First-principles data

crystal & symmetry & functional & remark & result & observed \\
\hline
CaSnO3 & Pnma & HSE06+D3 & - & aggregate shear modulus 93.8 GPa; orientation-averaged Young's modulus 239 GPa; orientation-averaged Poisson's ratio 0.274; elastic tensor component C11 322 GPa; elastic tensor component C12 109 GPa; elastic tensor component C13 130 GPa & shear modulus = 89.3 GPa (powder, ultrasonic interferometry) \\
orthorhombic BaMgF4 & Cmc2_1, #36 & hybrid DFT (HSE06) & - & aggregate shear modulus 31.4 GPa; orientation-averaged Young's modulus 80.4 GPa; orientation-averaged Poisson's ratio 0.280; elastic tensor component C11 134 GPa; elastic tensor component C12 35.2 GPa; elastic tensor component C13 66.3 GPa & shear modulus = 33.18 GPa (orthorhombic, 293 K, Hill average of measured single-crystal constants, ultrasonic pulse), Poisson's ratio = 0.269 (orthorhombic, 293 K, Hill average of measured single-crystal constants, ultrasonic pulse) \\
tetragonal ZrGeO4 & I4_1/a, #88 & r2SCAN0 & - & aggregate shear modulus 108 GPa; orientation-averaged Young's modulus 283 GPa; orientation-averaged Poisson's ratio 0.309; elastic tensor component C11 454 GPa; elastic tensor component C12 193 GPa; elastic tensor component C13 151 GPa & - \\
MnP-type NiSi & - & rVV10 & - & aggregate shear modulus 78.1 GPa; orientation-averaged Young's modulus 201 GPa; orientation-averaged Poisson's ratio 0.287; elastic tensor component C11 258 GPa; elastic tensor component C12 149 GPa; elastic tensor component C13 90.1 GPa & NiSi (Pnma): Young's modulus = 132 GPa (average for polycrystalline thin film) \\
BaMn2P2 & I4/mmm & rev-vdW-DF2 & - & aggregate shear modulus 50.0 GPa; orientation-averaged Young's modulus 127 GPa; orientation-averaged Poisson's ratio 0.269; elastic tensor component C11 150 GPa; elastic tensor component C12 73.1 GPa; elastic tensor component C13 65.7 GPa & - \\
Ti2CS & P63/mmc & OFR2 & - & aggregate shear modulus 140 GPa; orientation-averaged Young's modulus 338 GPa; orientation-averaged Poisson's ratio 0.206; elastic tensor component C11 351 GPa; elastic tensor component C12 104 GPa; elastic tensor component C13 111 GPa & shear modulus = 125 GPa (211 MAX phase), Young's modulus = 316 GPa (polycrystal), Poisson's ratio = 0.16 (211 MAX phase) \\
B1 RbCl & - & AM05 & - & aggregate shear modulus 7.65 GPa; orientation-averaged Young's modulus 19.3 GPa; orientation-averaged Poisson's ratio 0.264; elastic tensor component C11 30.5 GPa; elastic tensor component C12 5.3 GPa; elastic tensor component C13 5.3 GPa & shear modulus = 7.8 GPa, Young's modulus = 21 GPa (cubic, polycrystal, 293 K), Poisson's ratio = 0.297 (rock salt, 295 K, Hill average from single-crystal stiffnesses, ultrasonic pulse), C11 = 36.3 GPa (rock salt, single crystal), C12 = 6.12 GPa (cubic, single crystal, 300 K) \\
C15 NbCr2 & Fd-3m & revPBE+D3 & - & aggregate shear modulus 69.0 GPa; orientation-averaged Young's modulus 189 GPa; orientation-averaged Poisson's ratio 0.373; elastic tensor component C11 329 GPa; elastic tensor component C12 208 GPa; elastic tensor component C13 208 GPa & shear modulus = 79.6 GPa (experiment quoted from Chu et al. 1995), Young's modulus = 214.1 GPa (experiment quoted from Chu et al. 1995), Poisson's ratio = 0.32 (experiment quoted from Thoma et al. 1997) \\
elpasolite Cs2AgBiCl6 & - & rVV10 & - & aggregate shear modulus 10.4 GPa; orientation-averaged Young's modulus 28.0 GPa; orientation-averaged Poisson's ratio 0.347; elastic tensor component C11 52.3 GPa; elastic tensor component C12 19.6 GPa; elastic tensor component C13 19.6 GPa & C11 = 42.8 GPa (single crystal, 293 K, Brillouin light scattering), C12 = 21.2 GPa (single crystal, 293 K, Brillouin light scattering) \\
CaTiSiO5 & C2/c & AM05 & - & aggregate shear modulus 72.7 GPa; orientation-averaged Young's modulus 183 GPa; orientation-averaged Poisson's ratio 0.255; elastic tensor component C11 181 GPa; elastic tensor component C12 75.4 GPa; elastic tensor component C13 58.9 GPa & - \\
B1 HfN & - & AM05 & - & aggregate shear modulus 167 GPa; orientation-averaged Young's modulus 421 GPa; orientation-averaged Poisson's ratio 0.261; elastic tensor component C11 648 GPa; elastic tensor component C12 116 GPa; elastic tensor component C13 116 GPa & shear modulus = 141 GPa (isotropic average), Young's modulus = 411 GPa (rock salt), Poisson's ratio = 0.25 (cubic), C11 = 679 GPa (rock salt), C12 = 119 GPa (295 K, neutron scattering) \\
B20 CoSi & P2_13, #198 & revTPSS & - & aggregate shear modulus 134 GPa; orientation-averaged Young's modulus 341 GPa; orientation-averaged Poisson's ratio 0.274; elastic tensor component C11 430 GPa; elastic tensor component C12 162 GPa; elastic tensor component C13 162 GPa & C11 = 354.3 GPa (single crystal, 6.5 K, sound velocities), C12 = 131.3 GPa (single crystal, 300 K) \\
cubic LaB6 & Pm-3m, #221 & HSEsol & - & aggregate shear modulus 139 GPa; orientation-averaged Young's modulus 334 GPa; orientation-averaged Poisson's ratio 0.203; elastic tensor component C11 509 GPa; elastic tensor component C12 26.6 GPa; elastic tensor component C13 26.6 GPa & Young's modulus = 400 GPa, Poisson's ratio = 0.2, C11 = 453.3 GPa (single crystal, 300 K, sound velocity), C12 = 18 GPa (single crystal, 200 K, ultrasonic) \\
marcasite-type FeSe2 & - & optB88-vdW & - & aggregate shear modulus 90.4 GPa; orientation-averaged Young's modulus 216 GPa; orientation-averaged Poisson's ratio 0.195; elastic tensor component C11 216 GPa; elastic tensor component C12 44.7 GPa; elastic tensor component C13 82.4 GPa & - \\
HoMnO3 & P63cm & r2SCAN+D4 & - & aggregate shear modulus 79.7 GPa; orientation-averaged Young's modulus 208 GPa; orientation-averaged Poisson's ratio 0.303; elastic tensor component C11 239 GPa; elastic tensor component C12 120 GPa; elastic tensor component C13 137 GPa & - \\
rutile-type FeF2 & - & revPBE & - & aggregate shear modulus 30.0 GPa; orientation-averaged Young's modulus 80.5 GPa; orientation-averaged Poisson's ratio 0.340; elastic tensor component C11 104 GPa; elastic tensor component C12 73.2 GPa; elastic tensor component C13 68.6 GPa & C11 = 121.1 GPa (298 K), C12 = 98.7 GPa (at 1.5 K), C13 = 93.04 GPa (1.5 K) \\
Ti2AlC MAX phase & P63/mmc & revPBE+D3 & - & aggregate shear modulus 130 GPa; orientation-averaged Young's modulus 305 GPa; orientation-averaged Poisson's ratio 0.172; elastic tensor component C11 333 GPa; elastic tensor component C12 67.5 GPa; elastic tensor component C13 70.4 GPa & shear modulus = 116 GPa (ceramic), Young's modulus = 277 GPa (polycrystal, ultrasonic speeds of sound), Poisson's ratio = 0.19 (polycrystal, ultrasonic speeds of sound) \\
B2 MgAg & Pm-3m, #221 & OFR2 & - & aggregate shear modulus 31.9 GPa; orientation-averaged Young's modulus 83.9 GPa; orientation-averaged Poisson's ratio 0.315; elastic tensor component C11 93.2 GPa; elastic tensor component C12 66.5 GPa; elastic tensor component C13 66.5 GPa & C11 = 83.8 GPa (beta', single crystal, 300 K), C12 = 59.3 GPa (beta', single crystal, 77 K) \\
inverse spinel MgFe2O4 & Imma, #74 & BLYP & - & aggregate shear modulus 70.5 GPa; orientation-averaged Young's modulus 183 GPa; orientation-averaged Poisson's ratio 0.295 & MgFe2O4 (alloy, Fd-3m): shear modulus = 80.1 GPa (ultrasonics at 300 MPa) \\
cubanite (CuFe2S3) & Pnma & revPBE & - & aggregate shear modulus 23.0 GPa; orientation-averaged Young's modulus 61.0 GPa; orientation-averaged Poisson's ratio 0.328; elastic tensor component C11 101 GPa; elastic tensor component C12 40.9 GPa; elastic tensor component C13 39.6 GPa & - \\
sillenite-type Bi12TiO20 & - & BEEF-vdW & - & aggregate shear modulus 26.4 GPa; orientation-averaged Young's modulus 67.0 GPa; orientation-averaged Poisson's ratio 0.269; elastic tensor component C11 102 GPa; elastic tensor component C12 21.5 GPa; elastic tensor component C13 21.5 GPa & C11 = 125 GPa (295 K), C12 = 26 GPa (295 K, piezoelectric resonance) \\
ZrSiO4 & I41/amd & revTPSS & - & aggregate shear modulus 100 GPa; orientation-averaged Young's modulus 260 GPa; orientation-averaged Poisson's ratio 0.299; elastic tensor component C11 395 GPa; elastic tensor component C12 65.8 GPa; elastic tensor component C13 147 GPa & shear modulus = 98.5 GPa (zircon, 293 K, resonant ultrasound spectroscopy), Young's modulus = 165 GPa (zircon, ceramic, 298 K), Poisson's ratio = 0.25 (zircon, 298 K), C11 = 423.7 GPa (ultrasonic pulse superposition and phase comparison), C12 = 70.3 GPa (zircon, single crystal, nonmetamict), C13 = 149 GPa (zircon, single crystal, 298 K, nonmetamict) \\
cubic Laves phase GdAl2 & - & DFT-PBEsol & - & aggregate shear modulus 65.0 GPa; orientation-averaged Young's modulus 154 GPa; orientation-averaged Poisson's ratio 0.183; elastic tensor component C11 173 GPa; elastic tensor component C12 34.9 GPa; elastic tensor component C13 34.9 GPa & C11 = 169.3 GPa (4 K, measured elastic constants), C12 = 34.92 GPa (4 K, measured elastic constants) \\
calcite CaCO3 & R-3c, #167 & BEEF-vdW & - & aggregate shear modulus 32.5 GPa; orientation-averaged Young's modulus 84.5 GPa; orientation-averaged Poisson's ratio 0.300; elastic tensor component C11 141 GPa; elastic tensor component C12 51.4 GPa; elastic tensor component C13 47.4 GPa & shear modulus = 32 GPa (calcite), Young's modulus = 88.3 GPa (polycrystal, 298 K, pressed powder compact, extrapolated to zero porosity, four-point beam flexure), Poisson's ratio = 0.31 (calcite), C11 = 144 GPa (single crystal, at 273 or 293 K), C12 = 55.4 GPa (calcite, single crystal, 298 K), C13 = 53.5 GPa (calcite) \\
layered LiCoO2 & R-3m & hybrid DFT (HSE06) & - & aggregate shear modulus 104 GPa; orientation-averaged Young's modulus 258 GPa; orientation-averaged Poisson's ratio 0.243; elastic tensor component C11 420 GPa; elastic tensor component C12 108 GPa; elastic tensor component C13 64.1 GPa & shear modulus = 80 GPa (pulse-echo ultrasound), Young's modulus = 198 GPa (pulse-echo ultrasound), Poisson's ratio = 0.24 (pulse-echo ultrasound) \\
cubic ErPdSb & F-43m, #216 & BEEF-vdW & - & aggregate shear modulus 41.1 GPa; orientation-averaged Young's modulus 106 GPa; orientation-averaged Poisson's ratio 0.294; elastic tensor component C11 132 GPa; elastic tensor component C12 63.0 GPa; elastic tensor component C13 63.0 GPa & Young's modulus = 123 GPa (half-Heusler, polycrystal, PEM) \\
B4C & Cm & hybrid DFT (HSE06) & - & aggregate shear modulus 214 GPa; orientation-averaged Young's modulus 501 GPa; orientation-averaged Poisson's ratio 0.169 & B4C (R-3m): shear modulus = 199 GPa (ceramic), Poisson's ratio = 0.18; B4C (rhombohedral, R-3m): Young's modulus = 448 GPa \\
hcp Er & - & r2SCANh & perhaps far from converged in the k-mesh & aggregate shear modulus 35.3 GPa; orientation-averaged Young's modulus 84.1 GPa; orientation-averaged Poisson's ratio 0.191; elastic tensor component C11 96.5 GPa; elastic tensor component C12 31.3 GPa; elastic tensor component C13 14.2 GPa & shear modulus = 28.3 GPa (hexagonal), Young's modulus = 73.4 GPa (hcp), Poisson's ratio = 0.238 (derived from other measured elastic data), C11 = 86.3 GPa (hcp, single crystal, 298 K), C12 = 30.5 GPa (hcp, single crystal, 298 K, adiabatic), C13 = 22.22 GPa (hcp, 300 K) \\
hexagonal W5B21 & P6_3/m, #176 & HSE06+D3 & perhaps far from converged in the k-mesh & aggregate shear modulus 281 GPa; orientation-averaged Young's modulus 650 GPa; orientation-averaged Poisson's ratio 0.158 & - \\
scheelite LiYF4 & - & rVV10 & - & aggregate shear modulus 33.4 GPa; orientation-averaged Young's modulus 88.5 GPa; orientation-averaged Poisson's ratio 0.325; elastic tensor component C11 123 GPa; elastic tensor component C12 54.6 GPa; elastic tensor component C13 63.2 GPa & shear modulus = 35 GPa (Voigt average of ultrasonic elastic constants), Young's modulus = 75 GPa (tetragonal, single crystal, 300 K), Poisson's ratio = 0.33 (laser rod material), C11 = 121 GPa (tetragonal, single crystal, 298 K), C12 = 60.9 GPa (tetragonal, single crystal, 298 K), C13 = 52.6 GPa (tetragonal, single crystal, 298 K) \\
orthorhombic GdFeO3 & Pnma, #62 & r2SCAN0 & - & aggregate shear modulus 97.4 GPa; orientation-averaged Young's modulus 252 GPa; orientation-averaged Poisson's ratio 0.295; elastic tensor component C11 316 GPa; elastic tensor component C12 149 GPa; elastic tensor component C13 154 GPa & - \\
ScAlO3 perovskite & Pnma & DFT (LDA) & - & aggregate shear modulus 132 GPa; orientation-averaged Young's modulus 334 GPa; orientation-averaged Poisson's ratio 0.264; elastic tensor component C11 472 GPa; elastic tensor component C12 167 GPa; elastic tensor component C13 152 GPa & shear modulus = 140 GPa (perovskite, isotropic aggregate) \\